Computed values

Formula, Symmetry, System, Method, Remark, Result, measured
Cd6Fe4Mn2Ho, Immm, -, GGA-PBE, -, average volume per atom 17.7 Å³ per atom, -
SnInLa4Ge4, P4/m, -, GGA-PBE, -, wavenumber of the lowest-lying optical phonon at the Brillouin zone centre (negative if imaginary) 56.04 cm^-1, -
TaNbN2, P-6m2, -, GGA-PBE, -, heat of formation -0.92 eV atom⁻¹, -
GaInSc2O6, R3, +1.5% equibiaxial strain in (0001), SCAN, -, average electron effective mass 0.42 mₑ, -
ZnBe3O4, Amm2, under uniaxial strain of +0.75% in the [010] direction, GGA-PBEsol, -, hole effective mass mh* harmonically averaged over directions 1.301 mₑ, -
ordered GaP0.5Sb0.5, R-3m, keeping the In2PSb lattice, GGA-PBE, -, average DOS within approximately ±0.2 eV of the Fermi level 0.542 states/eV per atom; ⟨vF⟩ 7.715 10⁵ m/s, -
ordered Ge0.5Si0.5O2, C2, -, GW (G0W0@PBE), -, calculated band gap 7.39 eV, -
ordered W0.5Mo0.5Te2, -, "ultrathin sheet, +1% in-plane biaxial strain", SevenNet-l3i5 (machine-learned potential), without LO-TO splitting, ω_max(Γ) 259 cm^-1, -
Mn, Fm-3m, pressure: 4 GPa, GGA-PBE, doubtful, calculated band gap 0.00 eV, "Mn (β, P4132) at ambient pressure: band gap 0 eV (metallic, no gap)"
alpha-cristobalite SiO2, P4_12_12, -1.2% equibiaxial strain in (001), PET-MAD-S 1.6+D3(BJ) (machine-learned potential), -, average volume per atom 13.3 Å³ per atom, unstrained SiO2 (P41212): volume 14.27 Å³/atom (diffraction)
InF3, P321, -, PBE+D3(BJ), doubtful: it includes the strain energy of another functional's geometry, total-energy difference E − E_R-3c 23.59 meV/atom, -
ordered SnS1.8Se0.2, -, "ultrathin sheet, +2% in-plane biaxial strain", GGA-PBEsol, -, nearest-neighbor distance averaged over all atoms 2.593 angstrom; height difference Δz between the highest and lowest atoms 3.140 angstrom; shortest Se–X distance (X in the first shell) 2.698 angstrom; longest Se–neighbour distance in the first coordination sphere 2.715 angstrom, -